First-principles data

Calculations on TaNbP2 [Imm2] with DFT-r2SCAN yield an electronic DOS in a window of about ±0.4 eV centered on the Fermi energy of 0.233 states/eV per atom.
Calculations on full-Heusler Co2FeAl with DFT-PBEsol yield an electronic DOS in a window of about ±0.4 eV centered on the Fermi energy of 0.448 states/eV per atom and a maximum spin magnetic moment on a single atom of 2.694 μ_B. Experiment gives CoFe0.5Al0.5 (Pm-3m) an ordered moment of 2.68 μB (film, 10 nm, for Fe, 300 K, XMCD sum rules).
With PET-OMAD-S (machine-learned potential), we obtain for the (001) surface of MoAl12 [Im-3] (3.8 Å film) a surface energy per unit area of 1.36 J m-2.
With RPBE+D3, we obtain for zinc-blende cadmium(II) sulfide [F-43m] an effective mass of electrons of 0.14 mₑ. In the lab, CdS (phase not stated) shows an electron mass of 0.21 m_e (weighted average over directions).
With DFT (LDA), we obtain for InGa2P2As [P3m1] a computed width of the largest electronic gap close to E_F of 0.694 eV and a computed HOMO-LUMO gap of 0.694 eV.
Calculations on a (110) slab of cadmium(II) oxide (CdO) [F-43m] (10.9 Å thick film) with r2SCAN+D4 (remark: doubtful: it includes the strain energy of another functional's geometry) yield a surface energy per unit area of 0.99 J m-2. When CdO (Fm-3m) is measured, the mean surface energy is 0.5 J/m² (rough surface enthalpy from heat of dissolution of powder, heat of solution calorimetry).
Calculations on a sheet of Pt4Se7Te [Cm] (2 layers) with PBE+D3(BJ) yield a cleavage energy E_cl of 0.76 J m-2.
Calculations on a (11-20) slab of PbSnSTe [R3m] (8.8 Å thick film) with PW91 yield an EA of 3.67 eV.
With DFT-PBEsol, we obtain for a (001) slab of K2MgH2F2 [I4/mmm] (19.9 Å thick film) an EA of 0.69 eV.
Calculations on MgCd2ZnO4 [P3m1] with MACE-MPA-0 (machine-learned potential) yield a volume per atom of 14.6 Å³/atom.
Calculations on a (001) slab of rutile vanadium(IV) oxide [P42/mnm] (5.6 Å thick film) with AM05 yield an electronic DOS in a window of about ±0.2 eV centered on the Fermi energy of 0.511 states/eV per atom, a spin polarisation in the vicinity of the Fermi level of 87.28 % and a maximum spin magnetic moment on a single atom of 0.801 μ_B.
Calculations on a (010) slab of TiPtSi2 [Pmc21] (18.7 Å thick film) with DFT-PBE yield a ⟨d_NN⟩ of 2.424 Å, an extent of the slab's atomic coordinates along the surface normal of 18.16 Å and a shortest interatomic contact of 2.364 Å.
Calculations on Ga4AlP5 [Imm2] with DFT-PBEsol yield a computed band-gap energy of 1.47 eV.
With DFT-PBEsol, we obtain for a (11-20) slab of Hg2SSe [P3m1] (4.3 Å thick film) a valence band maximum below the vacuum level of 5.54 eV.
With DFT-r2SCAN, we obtain for a (0001) slab of Cu3Sn [P63/mmc] (8.5 Å thick film) (remark: doubtful) a work function of 4.57 eV.
Calculations on CuAu-ordered InGaP2 with GFN1-xTB (tight binding) yield a maximum zone-centre vibrational frequency of the computational cell of 361.9 cm^-1.
Calculations on a (110) slab of tetragonal silicon(IV) sulfide (8.0 Å thick film) with HSE06@PBE yield a valence band maximum below the vacuum level of 7.52 eV.
With WC, we obtain for the (10-10) surface of AuScO2 [P63/mmc] (8.4 Å film) an EA of 3.21 eV.
Calculations on C substituting for N in AgNO2 [Imm2] (1 in 8) with rVV10 yield a net μ_spin per cell of 1 μ_B and a maximum spin magnetic moment on a single atom of 0.083 μ_B.
Calculations on a two-dimensional (2D) nanosheet of Si3H [P-3m1] (thickness of 2 layers) with DFT-r2SCAN yield a valence band maximum below the vacuum level of 4.78 eV.
With DFT-r2SCAN, we obtain for a neutral oxygen-site vacancy (next to 1 Ti) in Pb2HfTiO6 [I4mm] (30 atoms per supercell, pure elements as reference) (remark: doubtful: it includes the strain energy of another functional's geometry) a formation energy of 5.59 eV.
With PET-OMAD-S+D3(BJ) (machine-learned potential), we obtain for Al5P3As2 [R3m] a formation energy per atom of -0.44 eV atom⁻¹.
Calculations on a neutral silicon-site vacancy (site 1 of 2) in Si2SnGeO8 [Cmm2] (24 atoms per supercell, pure elements as reference) with LAK (remark: doubtful: it includes the strain energy of another functional's geometry) yield a formation energy of 14.14 eV.
With DFT (LDA), we obtain for a (110) slab of yttrium platinum antimonide (YPtSb) [F-43m] (13.8 Å thick film) a work function of 3.85 eV.